YSeCl (Pnma, no. 62) | r²SCAN+D3 | formation energy -2.38 eV/atom
CaCl2 (P-3m1, no. 164) | vdW-DF3-opt2 | mean atomic volume 27.2 A^3/atom; vs measured: CaCl2 (Pnnm): volume = 28.09 Å³/atom (diffraction)